When cubic AlAuYLi [#216] is calculated with MACE-MPA-0 (machine-learned potential) (remark: without LO-TO splitting), the ω_max(Γ) is 332 cm⁻¹.
When tetragonal Al₂CuTi [#99] is calculated with r²SCAN, the bulk elastic modulus is 121 GPa.
We ran LDA on cubic WN [#221] ((001) biaxial strain, ε = -1%) and found that its average volume per atom is 11.1 Å³ per atom. In experiments on unstrained WN (P-6m2), the volume is 10.23 Å³/atom (diffraction).
When cubic ZnCu₂Zr [#225] is calculated with PBEsol+SOC, the average volume per atom is 14.3 Å³ per atom. Experiment gives it a volume of 14.75 Å³/atom (diffraction).
We ran GGA-PBEsol on Ag2HgSiS2Se2 [Fmm2] and found that its shear modulus (VRH average) is 16.28 GPa, its E_VRH is 44.88 GPa, its polycrystalline Poisson's ratio ν (Hill average) is 0.378, its polycrystalline P-wave velocity is 3.744 km/s, its polycrystalline transverse sound velocity is 1.658 km/s and its θD^el is 194.9 K.
We ran LDA on orthorhombic Ti₂PbBaO₆ [#25] and found that its calculated electronic band gap is 2.00 eV.
When orthorhombic Al₂Se₃ [#44] is calculated with SOGGA, the average volume per atom is 24.2 Å³ per atom. In experiments on Al2Se3 (Cc), the volume is 24.63 Å³/atom (diffraction).
When rhombohedral Al₂MgS₄ [#166] is calculated with rVV10, the average volume per atom is 21.0 Å³ per atom. Experiment gives Al2MgS4 (Pnma) a volume of 19.10 Å³/atom (diffraction).
When hexagonal SnV₄O₂Se [#187] is calculated with r²SCAN, the crystal density is 6.871 g/cm3, the mean nearest-neighbor separation is 2.227 angstrom, the cell length a is 3.244 angstrom, the c-axis length is 11.49 angstrom and the average nearest-neighbor distance at the 6-coordinate O site is 2.053 angstrom.
When Cd3Zn4Se7 [R3m] is calculated with GGA-PBEsol, the c13 is 38.85 GPa, the c33 is 105.3 GPa, the c44 is 17.90 GPa, the polycrystalline Poisson's ratio ν (Hill average) is 0.338, the polycrystalline P-wave velocity is 3.943 km/s and the polycrystalline transverse sound velocity is 1.953 km/s.
When GeSe [Pmn21] is calculated with LDA (remark: doubtful), the average volume per atom is 21.4 Å³ per atom. In the lab, GeSe (Pnma) shows a volume of 22.91 Å³/atom (diffraction).
We ran GGA-PBEsol on VTaP2 [Imm2] and found that its average volume per atom is 14.2 Å³ per atom.
When trigonal InCu₂LaO₄ [#164] is calculated with OFR2, the average electron effective mass is 0.44 m_0.
When rhombohedral Cu₆Ir₂Hg₃Mg [#160] is calculated with r²SCAN, the E_f is 0.08 eV atom⁻¹.
When orthorhombic AlZn₂AgLa [#44] is calculated with LDA, the average volume per atom is 19.3 Å³ per atom.
We ran GGA-PBEsol on Li3H3I2ClBr3 [Cm] (-0.5% biaxial strain in the (001) plane) and found that its calculated electronic band gap is 3.66 eV.